DFT results

At the MACE-MPA-0 (machine-learned potential) level, L12 Ni3Ge (+1.6% uniaxial strain along [111]) shows a mean atomic volume of 11.5 Å^3/atom.

According to PBEsol, half-Heusler ScAuSn (at 0.5 GPa) has a mean atomic volume of 21.9 Å^3/atom. Experimentally, ScAuSn (F-43m) at ambient pressure has a volume of 22.04 Å³/atom (diffraction).

According to r²SCAN, L12 LaSn3 has a mean atomic volume of 27.6 Å^3/atom. In the lab, LaSn3 (Pm-3m) shows a volume of 27.34 Å³/atom (diffraction).

At the r²SCAN level, fluorite-type CoSi2 (Fm-3m) shows a mean atomic volume of 12.5 Å^3/atom. When CoSi2 (Fm-3m) is measured, the volume is 12.87 Å³/atom (diffraction).

According to LDA, half-Heusler ScPdSb (F-43m, cubic) has a mean atomic volume of 20.1 Å^3/atom.

At the PBE level, fcc Ca (Fm-3m) shows a mean atomic volume of 42.3 Å^3/atom. In experiments on it, the volume is 43.93 Å³/atom (298 K, diffraction).

At the r²SCAN level, rhombohedral GaScIn2N4 (R-3m, rhombohedral) shows a mean atomic volume of 11.6 Å^3/atom.

At the r²SCAN level, hcp Zn (P63/mmc) (at 4 GPa) shows a mean atomic volume of 13.9 Å^3/atom. When Zn (P63/mmc) at ambient pressure is measured, the volume is 15.21 Å³/atom (diffraction).

According to rigid-ion Morse (force field), tetragonal MgZnO2 (P-4m2, tetragonal) (+2% biaxial strain in the (100) plane) has a mean atomic volume of 12.1 Å^3/atom.

At the PBEsol level, trigonal GaAlNAs (P3m1, trigonal) shows a mean atomic volume of 16.4 Å^3/atom.

At the PBEsol level, orthorhombic NaLi5S3 (Imm2, orthorhombic) shows a mean atomic volume of 16.5 Å^3/atom.

At the PBEsol level, zincblende AlAs (F-43m, cubic) (+0.5% uniaxial strain along [111]) shows a mean atomic volume of 22.9 Å^3/atom. In the lab, unstrained AlAs (F-43m) shows a volume of 22.67 Å³/atom (diffraction).